According to PET-OMat-S (machine-learned potential), HfAuGa in P$\bar{6}$m2, no. 187 (remark: doubtful: the cell's symmetry or starting geometry may have kept it from a lower structure) has a mean atomic volume of 18.2 Å³/atom. According to DFT-PBEsol, β-cristobalite silica in I$\bar{4}$2d, no. 122 has a mean atomic volume of 15.2 Å³/atom. As measured, SiO2 (P3221) has a volume of 12.54 Å³/atom (diffraction). According to DFT-PBEsol, Ti$_3$Ta$_3$Si$_4$ in Amm2, no. 38 has a mean atomic volume of 15.1 Å³/atom. At the PET-OMat-S (machine-learned potential) level, Ta$_5$Pd in P4/mmm, no. 123 shows a mean atomic volume of 17.8 Å³/atom. According to PET-MAD-S 1.6 (machine-learned potential), Cu$_3$Sn in P6$_3$/mmc, no. 194 (biaxial ε$_∥$ = -1.5%, (11$\bar{2}$0) plane) has a mean atomic volume of 13.9 Å³/atom. Measurements on unstrained Cu3Sn (Cmcm) find a volume of 14.27 Å³/atom (293 K, diffraction). At the PET-OMat-S (machine-learned potential) level, Mg4HfGeO8 in F-43m shows a mean atomic volume of 11.1 Å³/atom. At the SevenNet-0 (machine-learned potential) level, CsRb3K2As2 in P3m1 (-2% uniaxial strain along [0001]) shows a mean atomic volume of 43.1 Å³/atom. At the MS-PBEl level, Ga$_3$PAsBi in Imm2, no. 44 shows a mean atomic volume of 25.1 Å³/atom. According to r2SCAN+D3(BJ)-ATM, KCd$_2$InTe$_3$Se in Cm, no. 8 has a mean atomic volume of 34.5 Å³/atom. At the r2SCAN+D4 level, BaMgAu$_2$Zn$_2$ in C2/m, no. 12 shows a mean atomic volume of 22.3 Å³/atom. At the HSE06+D3(BJ) level, Cu$_2$BrI in P4$_2$cm, no. 101 shows a mean atomic volume of 26.4 Å³/atom. According to DFT-r2SCAN, Sc$_2$InAl$_2$N$_5$ in R3m, no. 160 has a mean atomic volume of 10.4 Å³/atom. According to DFT-PBEsol, Sr3Sc2Li2O5Se2 in I4/mmm has a mean atomic volume of 16.1 Å³/atom. At the DFT-HSE06 level, Sn$_2$Ge$_3$C in P3m1, no. 156 (biaxial ε$_∥$ = +2.4%, (10$\bar{1}$0) plane) shows a mean atomic volume of 23.1 Å³/atom. At the LAK level, Ta$_2$PtPd in Cmmm, no. 65 (biaxial ε$_∥$ = +1.5%, (001) plane) shows a mean atomic volume of 17.1 Å³/atom. At the r2SCAN+D3(BJ) level, YAgSe2 in P-421m shows a mean atomic volume of 24.1 Å³/atom.